SevenNet-l3i5 (machine-learned potential) gives WTa<sub>2</sub>CN<sub>2</sub> (P3m1, no. 156) a lowest ω<sub>opt</sub>(Γ) (< 0 if imaginary) of 95.36 cm⁻¹.

r2SCAN+rVV10 predicts that TiPbS2Se2 (P3m1) (+1.5% biaxial strain in the (0001) plane) has a calculated E<sub>gap</sub> of 0.0 eV.

EAM (force field) predicts that CuW (R-3m, no. 166) (-0.75% equibiaxial strain in (0001)) has an energy difference ΔE with respect to the unstrained lattice of 1.738 meV/atom and a ⟨σ<sub>∥</sub>⟩ (tension positive) of -2.476 GPa.

rev-vdW-DF2 predicts that an atomically thin sheet of SnSSe has an ionisation energy of 6.3 eV.

HSE06@PBE predicts that Ca4PBiO (I4mm) (-0.5% biaxial strain in the (100) plane) has a calculated E<sub>gap</sub> of 1.9 eV.

GGA-PBE gives CrMoO6 (Pmm2) a DOS near E<sub>F</sub> (about ±0.2 eV) of 0.179 states/eV per atom.

Experimentally, TiO2 (anatase, I41/amd) has an electron mass of 1 m_e (single crystal). LAK predicts that titanium dioxide (Fd-3m, no. 227) has an electron effective mass m* of 1.02 m_e.

GGA-PBE gives ordered Sn<sub>0.2</sub>Si<sub>0.8</sub>C (R3m, no. 160) (+1.5% equibiaxial strain in (0001)) an a of 3.242 angstrom, a unit-cell edge length c of 39.28 angstrom, a mass density of 4.057 g/cm³, an average nearest-neighbour interatomic distance of 1.915 angstrom, a shortest C–neighbor distance in the first coordination shell of 1.854 angstrom and a maximum distance from C to its first-shell neighbors of 2.078 angstrom.

GGA-PBEsol predicts that Al<sub>2</sub>Ni (C2/m, no. 12) (-1.5% equibiaxial strain in (001)) has an a of 12.61 angstrom, a b of 2.794 angstrom, a unit-cell edge length c of 4.495 angstrom, a mass density of 4.801 g/cm³, an average nearest-neighbour interatomic distance of 2.455 angstrom and a shortest Ni–neighbor distance in the first coordination shell of 2.444 angstrom.

Experimentally, Mg0.25Zn0.75O (alloy, wurtzite, P63mc) has a band gap of 3.8 eV (film, 300 K, optical absorption). GW (G0W0 from PBE) gives ordered Mg<sub>0.25</sub>Zn<sub>0.75</sub>O (P3m1, no. 156) (uniaxial [0001] strain of -1%) a calculated E<sub>gap</sub> of 2.6 eV.

GGA-PBEsol gives AlWNb (P-6m2, no. 187) a mass density of 10.24 g/cm³, an average nearest-neighbour interatomic distance of 2.667 angstrom, an a of 4.596 angstrom, a unit-cell edge length c of 2.692 angstrom and an average nearest-neighbor distance at the 11-coordinate Nb site of 2.836 angstrom.

HSE06@PBE predicts that ordered Ge<sub>0.5</sub>Si<sub>2.5</sub>N<sub>4</sub> (Pm, no. 6) (+0.8% equibiaxial strain in (010)) has a calculated direct band gap of 5.808 eV.

EAM (force field) gives L10 PdAu an average volume per atom of 16 Å³ per atom.

When unstrained CdS (phase not stated) is measured, the hole mass is 0.8 m_e (weighted average). GLLB-SC predicts that cadmium sulfide (P6<sub>3</sub>mc, no. 186) (-0.5% equibiaxial strain in (10-10)) has a harmonic mean of the directional hole effective masses of 0.413 m_e.

PET-MAD-S 1.6 (machine-learned potential) gives an atomically thin sheet of titanium trisulfide an average in-plane Young's modulus of the sheet of 89.77 N/m.

GGA-PBE predicts that an atomically thin sheet of Ga<sub>3</sub>Se<sub>2</sub>S has an electron affinity of 4.0 eV.

PET-OMat-S (machine-learned potential) gives PbSi<sub>4</sub>C<sub>5</sub> (R3m, no. 160) a shear modulus (VRH average) of 131.5 GPa, a VRH Young's modulus of 313.1 GPa, a C<sub>11</sub> of 355.8 GPa, a C<sub>12</sub> of 74.80 GPa, a C<sub>13</sub> of 58.16 GPa and a C<sub>33</sub> of 428.7 GPa.

PET-OMat-S (machine-learned potential) gives CoCdSeTe (Cm, no. 8) a bulk modulus B<sub>0</sub> of 37 GPa.

GGA-PBEsol predicts that VTi<sub>2</sub>ZrSi<sub>4</sub> (Pmm2, no. 25) has an a of 3.582 angstrom, a b of 7.341 angstrom, a unit-cell edge length c of 4.560 angstrom, a mass density of 4.850 g/cm³, an average nearest-neighbour interatomic distance of 2.555 angstrom and a shortest Zr–neighbor distance in the first coordination shell of 2.707 angstrom.

GGA-PBEsol gives NbTa<sub>5</sub>N<sub>6</sub> (R3, no. 146) (at 3 GPa) an average volume per atom of 13 Å³ per atom.

GGA-PBE predicts that cubic cesium lead bromide (Pm-3m, no. 221) ([001]–[110] shear strain: +1.5%) has an average nearest-neighbour interatomic distance of 3.250 angstrom, a shortest Cs–neighbor distance in the first coordination shell of 4.228 angstrom and a maximum distance from Cs to its first-shell neighbors of 4.273 angstrom.

GGA-PBE predicts that ordered Ge<sub>0.3125</sub>Si<sub>0.6875</sub> (Pm, no. 6) (+0.5% equibiaxial strain in (001)) has a harmonic mean of the directional hole effective masses of 0.157 m_e, an energy difference ΔE with respect to the unstrained lattice of 0.669 meV/atom and a ⟨σ<sub>∥</sub>⟩ (tension positive) of 0.974 GPa.

GGA-PBEsol predicts that Zn<sub>3</sub>Co<sub>3</sub>As<sub>2</sub> (Pmm2, no. 25) has a DOS near E<sub>F</sub> (about ±0.2 eV) of 0.601 states/eV per atom.

PET-MAD-S 1.6 (machine-learned potential) gives Ge5SSe2Te2 (Imm2) an average volume per atom of 25 Å³ per atom.